First-principles data

In3Ga5Se6S2 [P3m1], -1% biaxial strain in the (0001) plane by HSE06@PBE -> theoretical minimum direct energy gap 1.710 eV
NaBaZrBiO6 [F-43m] by PBE (remark: doubtful) -> theoretical minimum direct energy gap 1.324 eV
B3Ta3N8 [P-6] by r2SCAN -> theoretical minimum direct energy gap 2.010 eV
LaAlO3 [P3m1] by B3LYP -> theoretical minimum direct energy gap 4.752 eV; vs expt.: LaAlO3 (R-3c): band gap 5.6 eV (single crystal, optical measurement)
In4Se3S [P3m1] by WC -> theoretical minimum direct energy gap 0.405 eV
SbBN2 [R3] by HSE06@PBE -> theoretical minimum direct energy gap 3.561 eV
HfZrO4 [P-4m2], at 3 GPa by GW (G₀W₀@LDA) -> theoretical minimum direct energy gap 6.181 eV
YAlO3 [P63/mmc], on the lattice of InAlO3 by PBEsol -> theoretical minimum direct energy gap 4.385 eV
Ca2BiTaO6 [I4/m], at 2.5 GPa by LDA -> theoretical minimum direct energy gap 2.424 eV
Y2HfZrO7 [Cm] by GW (G₀W₀@PBE) -> theoretical minimum direct energy gap 5.950 eV
wurtzite CdS [P63mc], -2.4% biaxial strain in the (0001) plane by GW (G₀W₀@PBE) -> theoretical minimum direct energy gap 1.768 eV; vs expt.: unstrained CdS (P63mc): band gap 2.4 eV (bulk)
CaInNH2 [P-6m2], at 3 GPa by LDA -> theoretical minimum direct energy gap 0.611 eV
MoW3S2Se6, two-dimensional crystal, +2% biaxial strain in its plane by WC -> theoretical minimum direct energy gap 1.444 eV
Rb2SnO2 [P212121], -1% biaxial strain in the (001) plane by PBE0@PBE -> theoretical minimum direct energy gap 3.833 eV
PbZnSe2 [P-6m2] by PBE -> theoretical minimum direct energy gap 0.356 eV
Zn2SSe [R3m], at 1 GPa by HSE06@PBE -> theoretical minimum direct energy gap 2.658 eV
Pb2SSe [R-3m], +1.5% uniaxial strain along [0001] by AM05 -> theoretical minimum direct energy gap 0.484 eV; vs expt.: unstrained PbS0.5Se0.5 (alloy, Fm-3m): band gap 0.33 eV (300 K)
ZrGe3O8 [C222], -1% biaxial strain in the (100) plane by HSE06@PBE -> theoretical minimum direct energy gap 4.375 eV
In3AlSb2As2 [C2] by HSE06 -> theoretical minimum direct energy gap 0.586 eV
InGaAl2N4 [Cm], -2% biaxial strain in the (001) plane by PBEsol+D3 -> theoretical minimum direct energy gap 1.742 eV
As4P3I3, two-dimensional crystal, +2% biaxial strain in its plane by HSE06@PBE -> theoretical minimum direct energy gap 0.505 eV
Sr2HfSnO6 [P4/m], -1% biaxial strain in the (001) plane by HSE06@PBE -> theoretical minimum direct energy gap 5.960 eV
Na2CoGaO4 [P-3m1], at 10 GPa by LDA -> theoretical minimum direct energy gap 1.192 eV
fluorite TiO2 [Fm-3m] by PBE -> theoretical minimum direct energy gap 1.776 eV; vs expt.: TiO2 (anatase, I41/amd): smallest direct gap 3.5 eV
PbBi2TiO6 [Pmm2] by HSE06 -> theoretical minimum direct energy gap 2.815 eV
CaI2 [Pnnm] by GW (G₀W₀@LDA) -> theoretical minimum direct energy gap 5.540 eV
Ga2AlSb3 [P3m1] by PBE0@PBE -> theoretical minimum direct energy gap 1.604 eV
wurtzite InP, +3.6% uniaxial strain along [0001], other dimensions held by GW (G₀W₀@LDA) -> theoretical minimum direct energy gap 0.912 eV; vs expt.: InP (P63mc): band gap 1.42 eV (nanostructure, 300 K, photoluminescence)
LiCaP [P-62m] by PBE -> theoretical minimum direct energy gap 1.539 eV
LuTaO4 [I41/amd] by r²SCAN+rVV10 -> theoretical minimum direct energy gap 4.852 eV
KTlI2 [P-3m1] by PBEsol -> theoretical minimum direct energy gap 2.784 eV
tetragonal PbTiO3 [P4mm], +1.5% biaxial strain in the (100) plane by GW (G₀W₀@PBE) -> theoretical minimum direct energy gap 3.943 eV